DFT results

## trigonal Sn2Ta2C (No. 164)
PBEsol results
volume: 18 Å³/atom

## rhombohedral AlAuO2 (No. 166)
r2SCAN results
volume: 11 Å³/atom

## orthorhombic Cu3I2Cl (No. 62)
r²SCAN+rVV10 results
volume: 23 Å³/atom

## rhombohedral PbCs2B6O12 (No. 167)
r²SCAN+rVV10 results
volume: 14 Å³/atom

## tetragonal Ni2RbAs2 (No. 139)
r2SCAN results
volume: 21 Å³/atom

## monoclinic GaScNaF7 (No. 5)
r2SCAN results
volume: 13 Å³/atom

## GdI2 (P2/c)
r²SCAN+rVV10 results
volume: 37 Å³/atom

## HfZn (Pm-3m)
r2SCAN results
volume: 18 Å³/atom

## LiLa2NbO6 (P21/c)
r2SCAN results
volume: 13 Å³/atom

## MgWO3 (P-1)
r2SCAN results
volume: 11 Å³/atom

## hexagonal Co2Y2I (No. 187)
r2SCAN results
volume: 24 Å³/atom

## trigonal Be2CaAs2 (No. 164)
r²SCAN+rVV10 results
volume: 18 Å³/atom

## Cr3Si-type HgTi3
r²SCAN+rVV10 results
volume: 17 Å³/atom
experiment: volume = 17.44 Å³/atom (diffraction)

## orthorhombic NiRaSi (No. 62)
r2SCAN results
volume: 26 Å³/atom

## beta-ZrSi (Cmcm)
r2SCAN results
volume: 18 Å³/atom
experiment: volume = 17.49 Å³/atom (diffraction)

## CdI2-type germanium ditelluride
r²SCAN+D4 results
volume: 29 Å³/atom

## tetragonal Mo2MgS7 (No. 113)
r²SCAN+rVV10 results
volume: 29 Å³/atom

## orthorhombic CaBaSi2 (No. 59)
PBE results
volume: 28 Å³/atom

## tetragonal Ca4BaTe5 (No. 139)
r²SCAN+rVV10 results
volume: 35 Å³/atom

## PbGeO3 (R-3)
r²SCAN+rVV10 results
volume: 15 Å³/atom
experiment: PbGeO3 (P2/c): volume = 15.95 Å³/atom (diffraction)

## cubic aluminum carbide (Al4C3) (No. 227)
r2SCAN results
volume: 11 Å³/atom
experiment: Al4C3 (R3m): volume = 11.39 Å³/atom (diffraction)

## chalcopyrite zinc silicon phosphide
HSE06+D3 results
volume: 18 Å³/atom

## UWO6 (P4)
r²SCAN+D4 results
volume: 15 Å³/atom

## LaPtSi3 (P4/nmm)
r2SCAN results
volume: 18 Å³/atom

## orthorhombic ZnCdGeO4 (No. 24)
r2SCAN results
volume: 13 Å³/atom

## tetragonal Al2TlPS2 (No. 115)
rev-vdW-DF2 results
volume: 22 Å³/atom

## Ba6Nb2O11 (Cm)
r2SCAN results
volume: 18 Å³/atom

## trigonal magnesium gallium selenide (MgGa2Se4) (No. 164)
HSE06+D3 results
volume: 23 Å³/atom

## hexagonal ZnCaSi (No. 194)
r2SCAN results
volume: 21 Å³/atom

## tetragonal Au2Hf (No. 139)
r²SCAN+rVV10 results
volume: 18 Å³/atom

## orthorhombic Sn2GaAuBa4 (No. 38)
r²SCAN+rVV10 results
volume: 37 Å³/atom

## trigonal OsCa2H6 (No. 164)
r2SCAN results
volume: 10 Å³/atom